Ruddlesden-Popper Sr2TiO4 by BEEF-vdW => length of lattice vector a 3.931 Å, length of lattice vector c 12.723 Å; vs expt.: a = 3.884, c = 12.6 Å (K2MgF4 type)
CsTa3O6(SeO3)2 (space group P-3m1, no. 164) by DFT-r2SCAN => length of lattice vector a 5.550 Å, length of lattice vector c 10.668 Å; vs expt.: a = 5.515, c = 10.571 Å (293 K, diffraction)